Simulation summary

HP-bismuth oxide (space group P31c), -1.6% biaxial strain in the (0001) plane by r2SCAN (remark: without LO-TO splitting) -> highest phonon wavenumber at q = 0 (without LO–TO splitting) 571 1/cm
Sc3Ni2Zn (space group P4/mmm) by PET-OMat-S (machine-learned potential) (remark: without LO-TO splitting) -> highest phonon wavenumber at q = 0 (without LO–TO splitting) 255 1/cm
MgTeSe4 (space group P2/c) by r2SCAN (remark: without LO-TO splitting) -> highest phonon wavenumber at q = 0 (without LO–TO splitting) 267 1/cm
Li2LuYSe4 (space group P2/m), on the lattice of Li2LaYSe4 by r2SCAN (remark: without LO-TO splitting) -> highest phonon wavenumber at q = 0 (without LO–TO splitting) 242 1/cm
BaHfV2O8 (space group P-3m1) by BEEF-vdW (remark: without LO-TO splitting) -> highest phonon wavenumber at q = 0 (without LO–TO splitting) 945 1/cm
tungsten digermanide (space group I4/mmm) by PET-OMAD-S (machine-learned potential) (remark: without LO-TO splitting) -> highest phonon wavenumber at q = 0 (without LO–TO splitting) 259 1/cm
Ta2W3Mn (space group R-3m) by MACE-MPA-0 (machine-learned potential) (remark: without LO-TO splitting) -> highest phonon wavenumber at q = 0 (without LO–TO splitting) 244 1/cm
PtAu2Zn3 (space group P4/mmm) by PET-MAD-S 1.6 (machine-learned potential) (remark: without LO-TO splitting) -> highest phonon wavenumber at q = 0 (without LO–TO splitting) 195 1/cm
MnSiAl (space group P42/mmc) by r2SCAN (remark: doubtful; without LO-TO splitting) -> highest phonon wavenumber at q = 0 (without LO–TO splitting) 443 1/cm
Li2O (space group Pnma) by r2SCAN+D4 (remark: without LO-TO splitting) -> highest phonon wavenumber at q = 0 (without LO–TO splitting) 692 1/cm [measured: Li2O (antifluorite, Fm-3m): highest zone-centre phonon 520 cm⁻¹ (powder, Raman spectroscopy)]
MgTiCuZn (space group F-43m), +3% biaxial strain in the (110) plane by SevenNet-l3i5 (machine-learned potential) (remark: without LO-TO splitting) -> highest phonon wavenumber at q = 0 (without LO–TO splitting) 270 1/cm
BaInGeH (space group P3m1), on the lattice of SrInGeH by HSE06 (remark: doubtful: two programs disagree under PBEsol; without LO-TO splitting) -> highest phonon wavenumber at q = 0 (without LO–TO splitting) 1062 1/cm
VCoGe (space group P63/mmc), -1.6% biaxial strain in the (0001) plane by r2SCAN (remark: without LO-TO splitting) -> highest phonon wavenumber at q = 0 (without LO–TO splitting) 323 1/cm
Cd4S3Te (space group Cm), -1% uniaxial strain along [100] by PBEsol (remark: without LO-TO splitting) -> highest phonon wavenumber at q = 0 (without LO–TO splitting) 279 1/cm
TiTaSi (space group P4/nmm) by PBEsol (remark: without LO-TO splitting) -> highest phonon wavenumber at q = 0 (without LO–TO splitting) 389 1/cm
ZrPt (space group Pmma), on the lattice of TiPt by PET-OMat-S (machine-learned potential) (remark: without LO-TO splitting) -> highest phonon wavenumber at q = 0 (without LO–TO splitting) 264 1/cm
NaCuC2 (space group P4/mmm) by PBEsol (remark: without LO-TO splitting) -> highest phonon wavenumber at q = 0 (without LO–TO splitting) 1969 1/cm
SrNiAuCd (space group R3m) by HISS (remark: without LO-TO splitting) -> highest phonon wavenumber at q = 0 (without LO–TO splitting) 181 1/cm
CdSnS2 (space group C2/m), +1.2% biaxial strain in the (001) plane by r2SCAN (remark: without LO-TO splitting) -> highest phonon wavenumber at q = 0 (without LO–TO splitting) 244 1/cm
2H-niobium disulfide (space group P63/mmc), -1.2% biaxial strain in the (0001) plane by GFN1-xTB (tight binding) (remark: doubtful: it relaxed to a cell whose proportions differ from the given one's by over 8%; without LO-TO splitting) -> highest phonon wavenumber at q = 0 (without LO–TO splitting) 364 1/cm [measured: unstrained NbS2 (3-layer polytype, R3m): highest zone-centre phonon 450 cm⁻¹ (Raman spectroscopy)]
Pd5Hf (space group Cmmm), on the lattice of Pd5Zn by r2SCAN (remark: without LO-TO splitting) -> highest phonon wavenumber at q = 0 (without LO–TO splitting) 231 1/cm
CsAuZnSe2 (space group Cmme), +1.12% shear strain between [001] and [100] by PBEsol (remark: without LO-TO splitting) -> highest phonon wavenumber at q = 0 (without LO–TO splitting) 230 1/cm
β-mercury sulfide (space group F-43m), +2.4% shear strain between [110] and [001] by r2SCAN (remark: without LO-TO splitting) -> highest phonon wavenumber at q = 0 (without LO–TO splitting) 159 1/cm [measured: HgS (F-43m): highest zone-centre phonon 177 cm⁻¹ (film, optical spectra)]
Ca4YScTe6 (space group C2/m) by MACE-MPA-0 (machine-learned potential) (remark: without LO-TO splitting) -> highest phonon wavenumber at q = 0 (without LO–TO splitting) 182 1/cm